Simulation summary

Calculations on RaPbWO₆ [P312] with r2SCAN+rVV10 yield a formation energy of -2.13 eV/atom. With SCAN, we obtain for BaMgO₂ [P4/nmm] a formation energy of -2.92 eV/atom. With LDA+SOC, we obtain for MgTiRuIr [F-43m] ((111) in-plane biaxial strain of +2%) a calculated band gap of 0.00 eV. With PBEsol, we obtain for Zn₂In₂O₅ [R3m] a bulk modulus of 147 GPa. Calculations on CuAgCoBr₄ [I-4] with PBEsol+U+SOC yield a calculated band gap of 1.99 eV. Calculations on trichromium silicide [Fm-3m] (under uniaxial strain of +1.6% in the [001] direction) with PBEsol yield a volume of 11.3 Å³/atom. Experiment gives unstrained Cr3Si (Pm-3n) a volume of 11.81 Å³/atom (diffraction). With LDA, we obtain for Ni₃In [Pm-3m] (under uniaxial strain of +2% in the [110] direction) a density of states within about 0.2 eV of the Fermi level of 1.203 states/eV per atom, a mean Fermi velocity of 2.164 10⁵ m/s, a spin polarisation near the Fermi level of -25.12 %, a largest spin moment on one atom of 0.168 μB, an energy relative to the unstrained cell of 2.659 meV/atom and a uniaxial stress, positive in tension of 3.429 GPa. With PBEsol, we obtain for CuAg [P-6m2] (with the lattice vectors of PdAg) a lowest optical phonon at the zone centre (negative if imaginary) of 68.03 cm⁻¹, a resistivity from phonons at 300 K (in the basal plane) of 4.775 μΩ cm, a resistivity from phonons at 300 K (along c) of 5.229 μΩ cm, an electron-phonon coupling constant λ of 0.317 and an electrons' mean free path at 300 K of 16.84 nm. With sX-LDA, we obtain for CuC₄N₃ [Ima2] a calculated smallest direct gap of 4.269 eV. With r²SCAN, we obtain for CaPb2SnTe4 [P4/mmm] (+2.4% biaxial strain in the (001) plane, other dimensions held) a calculated smallest direct gap of 1.149 eV. Calculations on rubidium hexafluororuthenate(V) [R-3m] with PBEsol (remark: without LO-TO splitting) yield a highest zone-center phonon of 640 cm-1. With DD-PBE0, we obtain for BaSrNCl [R3m] a calculated band gap of 2.86 eV. With PBEsol, we obtain for YPdP [P6₃/mmc] ((0001) in-plane biaxial strain of +3%) an energy relative to the unstrained cell of 25.76 meV/atom and a mean in-plane stress, positive in tension of 7.361 GPa. With HSE06, we obtain for La₃ZnAl₃Si₂ [P-62m] (remark: doubtful: it includes the strain energy of another functional's geometry) a formation energy of -0.61 eV/atom. Calculations on LiCN [R3m] with evGW0@PBEsol yield a calculated band gap of 8.92 eV. Calculations on GaGeP [P3m1] (strained +3% in shear between [0001] and [11-20]) with Hartree-Fock+SOC (remark: without LO-TO splitting) yield a highest zone-center phonon of 415 cm-1. With HSE06, we obtain for Zr₂Si₂TeSe [P4mm] an elastic constant C33 of 45.62 GPa, an elastic constant C44 of 56.05 GPa, a Poisson's ratio (Hill average) of 0.161, a longitudinal speed of sound in a polycrystal of 4.776 km/s, a transverse speed of sound in a polycrystal of 3.036 km/s and an elastic Debye temperature of 364.3 K. Calculations on Ca₆ZrSe₈ [Fm-3m] with r2SCAN+D3(BJ)-ATM yield a hole mass (harmonic mean over directions) of 0.533 m_e. With PBEsol, we obtain for LaNiBi [F-43m] (strained +1.2% in shear between [001] and [110]) a lowest optical phonon at the zone centre (negative if imaginary) of 115.9 cm⁻¹. With PET-OMAD-S (machine-learned potential), we obtain for alpha-SrSiO3 [C2/c] (-1.6% biaxial strain in the (100) plane) a volume of 14.5 Å³/atom. As measured, unstrained SrSiO3 (C2/c) has a volume of 14.87 Å³/atom (293 K, diffraction). Calculations on ScFeO₃ [Amm2] with HSE06 (remark: not the ground state) yield a lowest optical phonon at the zone centre (negative if imaginary) of 195.6 cm⁻¹. With r²SCAN, we obtain for Al₄NP₂Sb [P3m1] (with the lattice vectors of Ga₄NP₂Sb) a lowest optical phonon at the zone centre (negative if imaginary) of 55.51 cm⁻¹. Calculations on manganese tantalate [C2/m] with r2SCAN+rVV10 yield a largest spin moment on one atom of 4.328 μB. With PET-MAD-S 1.6+D3(BJ) (machine-learned potential), we obtain for rhombohedral molybdenum(IV) sulfide (under uniaxial strain of +2% in the [1-100] direction) (remark: without LO-TO splitting) a highest zone-center phonon of 435 cm-1. Experiment gives unstrained MoS2 (P63/mmc) a highest zone-centre phonon of 470 cm⁻¹ (300 K, infrared reflectivity).